Simulation summary

* rhombohedral BiFeO3, at 2.5 GPa: PBE theoretical VBM–CBM gap 0.97 eV
* YGa2AlN4 in P-42m, no. 111: HSE06@PBE theoretical VBM–CBM gap 2.68 eV
* h-BN in P63/mmc: LDA theoretical VBM–CBM gap 3.38 eV [expt.: band gap = 6.4 eV (hexagonal, approximate)]
* GeHf2O6 in C222, at 0.5 GPa: HSE06@PBE theoretical VBM–CBM gap 6.11 eV
* Ba2H3NO6 in P-62m, no. 189: HSE06@PBE theoretical VBM–CBM gap 4.49 eV
* rhombohedral BaTiO3, +3% biaxial strain in the (0001) plane: HSE06 theoretical VBM–CBM gap 4.20 eV [expt.: BaTiO3 (P4mm): band gap = 3.1 eV (undoped, approximate)]
* As2Sb2SeTe5 in Pm, no. 6: HSE06@PBE theoretical VBM–CBM gap 0.63 eV
* HfZrTiSe6, nanosheet, +2.4% biaxial strain in its plane: PBEsol theoretical VBM–CBM gap 0.23 eV
* La2Se2HI in Pmm2: GW (G0W0@PBE) theoretical VBM–CBM gap 0.70 eV
* AuCu4In3 in P-6m2, no. 187, on the lattice of AuPd4In3: PBEsol theoretical VBM–CBM gap 0.00 eV
* HfTiO4 in P-421m, no. 113, -1% uniaxial strain along [100]: B3LYP theoretical VBM–CBM gap 4.02 eV [expt.: HfTiO4 (orthorhombic, Pbcn): optical gap = 3.42 eV (nanostructure, nanocrystalline sputtered film, allowed indirect transition, optical transmission)]
* BaPbSn2O6 in P4/mmm, no. 123, +2.4% shear strain between [100] and [001]: HSE06@PBE theoretical VBM–CBM gap 2.85 eV
* SeS2 in C2: PBE0 theoretical VBM–CBM gap 2.85 eV
* Ga3As2Sb in Imm2, no. 44: r²SCAN theoretical VBM–CBM gap 0.53 eV
* LaYAl2O6 in R32, no. 155: GW (G0W0@PBE) theoretical VBM–CBM gap 6.92 eV
* alpha-Ga2O3, +1.6% biaxial strain in the (0001) plane: HSE06@PBE theoretical VBM–CBM gap 4.08 eV [expt.: unstrained Ga2O3 (α, corundum, R-3c): band gap = 5.1 eV]
* CaCuP in P63/mmc, no. 194, -0.75% biaxial strain in the (0001) plane: LAK theoretical VBM–CBM gap 0.00 eV [expt.: CaCuP (hexagonal, planar Cu-P sheets, P63/mmc): band gap = 0.9 eV (film, optical transmission and reflection)]
* TiWVC2 in R3m, +1.2% biaxial strain in the (0001) plane: r²SCAN theoretical VBM–CBM gap 0.00 eV
* AlB2N3 in C2/m, no. 12, at 1.5 GPa: HSE06@PBE theoretical VBM–CBM gap 4.37 eV
* Pt3SSe5 in P3m1, no. 156: LDA theoretical VBM–CBM gap 0.00 eV
* Mg3H4O5 in P-3m1, -1% uniaxial strain along [1-100]: PBE0@PBE theoretical VBM–CBM gap 6.81 eV
* La2Y2Lu2O9 in P3m1, no. 156, -1.2% uniaxial strain along [0001]: r²SCAN theoretical VBM–CBM gap 4.04 eV
* MgZnS2 in R-3m, no. 166: PBEsol theoretical VBM–CBM gap 1.15 eV
* Sn2TeSSe2, nanosheet: HSEsol theoretical VBM–CBM gap 0.00 eV
* zinc-blende InAs: HSE06 theoretical VBM–CBM gap 0.00 eV [expt.: band gap = 0.42 eV (zinc blende)]
* PbTiO4 in Cmmm, no. 65, +2.4% biaxial strain in the (001) plane, other dimensions held: HSE06 theoretical VBM–CBM gap 2.11 eV
* In2SeS in P-6m2: GW (G0W0@PBE) theoretical VBM–CBM gap 1.11 eV
* CuPt-ordered GaAlAs2 in R3m, +1.2% uniaxial strain along [0001]: GW (G0W0@PBE) theoretical VBM–CBM gap 1.65 eV
* alpha-quartz SiO2 in P3221, -2% uniaxial strain along [0001]: HSE06@PBE theoretical VBM–CBM gap 7.70 eV [expt.: unstrained SiO2 (quartz, P3121): band gap = 9.0 eV (approximate)]
* cubic perovskite PbTiO3: PBEsol theoretical VBM–CBM gap 1.55 eV
* CuAu-ordered Ga2AsSb in P-4m2, +1.2% biaxial strain in the (001) plane: PBE0 (remark: doubtful: the run may have ended in a false, metastable or unconverged electronic or spin state) theoretical VBM–CBM gap 0.17 eV [expt.: unstrained GaAs0.5Sb0.5 (alloy, F-43m): band gap = 0.81 eV]
* Cd3S2Se in P3m1, no. 156: PBE0 theoretical VBM–CBM gap 2.23 eV